DFT results

We ran LDA+U on ZnSnO2 [P4mm, tetragonal] (remark: doubtful) and found that its harmonic mean of the directional hole effective masses is 1.454 m_0.
When SbTiNbO6 [P-1, triclinic] (biaxial ε_∥ = -0.5%, (001) plane) is calculated with PBEsol, the harmonic mean of the directional hole effective masses is 0.948 m_0, the E(ε) − E(0) is 0.535 meV atom⁻¹ and the mean biaxial stress (tension positive) is -1.126 GPa.
We ran PBE on thortveitite-type In2Si2O7 (remark: doubtful) and found that its harmonic mean of the directional hole effective masses is 2.090 m_0.
We ran PBE+D3(BJ) on W2Mo2S5Se3 [Pm, monoclinic] and found that its harmonic mean of the directional hole effective masses is 0.797 m_0.
We ran r²SCAN on RuO4 [C2/c, monoclinic] (biaxial ε_∥ = -0.75%, (100) plane) (remark: doubtful) and found that its harmonic mean of the directional hole effective masses is 2.413 m_0.
When Pb3Zr2SnO9 [Amm2] is calculated with PBE (remark: doubtful), the harmonic mean of the directional hole effective masses is 0.821 m_0.
We ran PBEsol on Ga4AlSb5 [I-4, tetragonal] (remark: doubtful: the gap is so narrow that the bands may be inverted) and found that its harmonic mean of the directional hole effective masses is 0.049 m_0.
We ran LDA on Sc3AlB2N6 [Cm, monoclinic] (remark: doubtful) and found that its harmonic mean of the directional hole effective masses is 2.336 m_0.
When In2Ga2AlN5 [C222_1, orthorhombic] (+1% uniaxial deformation along [010], cell otherwise fixed) is calculated with TASK, the harmonic mean of the directional hole effective masses is 0.408 m_0.
We ran LDA on MgMnTe2 [P3m1] (remark: not the ground state; doubtful: the gap is so narrow that the bands may be inverted) and found that its harmonic mean of the directional hole effective masses is 0.341 m_0.
We ran PBEsol on a 2D form of CuBr (remark: doubtful) and found that its harmonic mean of the directional hole effective masses is 1.525 m_0.
When CrBr2 [P-1, triclinic] (biaxial ε_∥ = -0.5%, (001) plane) is calculated with PBE+D3(BJ) (remark: doubtful), the harmonic mean of the directional hole effective masses is 2.234 m_0.
We ran PBE on Ge3Si7 [R3m, rhombohedral] and found that its harmonic mean of the directional hole effective masses is 0.171 m_0.
When In4YAl3N8 [Cm] is calculated with PBE (remark: doubtful), the harmonic mean of the directional hole effective masses is 0.492 m_0.
We ran PBEsol on NaLa2FeO6 [R-3, rhombohedral] (remark: doubtful) and found that its harmonic mean of the directional hole effective masses is 4.718 m_0.
When Y2In2AlN5 [R-3m, rhombohedral] (biaxial ε_∥ = +3%, (0001) plane) is calculated with PBE, the harmonic mean of the directional hole effective masses is 0.676 m_0.
We ran PBE on Na2NiTiO4 [P2/m] (+0.75% biaxial strain in the (100) plane) (remark: doubtful) and found that its harmonic mean of the directional hole effective masses is 1.343 m_0.
We ran WC on HfZr3O8 [Amm2, orthorhombic] (under 15 GPa) and found that its harmonic mean of the directional hole effective masses is 1.074 m_0.
When TiSi3O8 [P2/m, monoclinic] is calculated with PBEsol, the harmonic mean of the directional hole effective masses is 1.555 m_0.
When In3GaSe3S [P3m1, trigonal] is calculated with PBE+D3(BJ), the harmonic mean of the directional hole effective masses is 0.150 m_0, the shear modulus (VRH average) is 15.86 GPa, the modulus of elasticity (Hill average) is 40.09 GPa, the second-order elastic constant C11 is 70.97 GPa and the second-order elastic constant C12 is 22.97 GPa.
We ran LDA+U on grattarolaite (Fe3PO7) (remark: not the ground state) and found that its harmonic mean of the directional hole effective masses is 1.819 m_0 and its max. atomic spin moment m_s is 4.297 Bohr magnetons. In experiments on Fe3PO7 (R3m), the ordered moment is 4.3 μB (rhombohedral, non-centrosymmetric, powder, for Fe).
When cubic CsGeI3 is calculated with r²SCAN, the harmonic mean of the directional hole effective masses is 0.051 m_0, the shear modulus (VRH average) is 12.85 GPa, the modulus of elasticity (Hill average) is 31.89 GPa, the second-order elastic constant C11 is 44.07 GPa and the second-order elastic constant C12 is 8.71 GPa.
We ran PBEsol on orthorhombic LiInSe2 and found that its harmonic mean of the directional hole effective masses is 0.590 m_0.
When LaScBr4Cl2 [Pm, monoclinic] (+0.75% [001] uniaxial strain) is calculated with PBEsol (remark: doubtful: it relaxed to a cell whose proportions differ from the given one's by over 8%), the harmonic mean of the directional hole effective masses is 1.684 m_0, the E(ε) − E(0) is 0.047 meV atom⁻¹ and the applied uniaxial stress (σ > 0 for tension) is 0.066 GPa.
When GeSi9 [Cm, monoclinic] (+2% [010] uniaxial strain) is calculated with LAK, the harmonic mean of the directional hole effective masses is 0.225 m_0.
We ran MS2 on GaAlP2 [P3m1, trigonal] (under 2 GPa) and found that its harmonic mean of the directional hole effective masses is 0.351 m_0.
We ran PBEsol on CsKNb2O6 [P4/mmm, tetragonal] (remark: doubtful) and found that its harmonic mean of the directional hole effective masses is 0.960 m_0.
We ran PBEsol+D3 on KLaSn2O6 [I-42m, tetragonal] (biaxial ε_∥ = -2.25%, (001) plane) and found that its harmonic mean of the directional hole effective masses is 1.301 m_0, its E(ε) − E(0) is 11.66 meV atom⁻¹ and its mean biaxial stress (tension positive) is -6.449 GPa.
When PdPtS2 [Pmm2] is calculated with LAK (remark: doubtful: the gap is so narrow that the bands may be inverted), the harmonic mean of the directional hole effective masses is 0.672 m_0.
We ran vdW-DF-C09 on SnSi4C5 [P3m1, trigonal] and found that its harmonic mean of the directional hole effective masses is 0.575 m_0.
We ran r²SCAN on MgZn3O4 [P3m1] and found that its harmonic mean of the directional hole effective masses is 0.770 m_0.
When RbCdCl3 [P6_3mc, hexagonal] (using the RbCdBr3 cell parameters) is calculated with PBEsol (remark: doubtful: the cells may differ in a second way, such as a distortion that only some of them made, so their differences needn't come from the stated change), the harmonic mean of the directional hole effective masses is 1.628 m_0.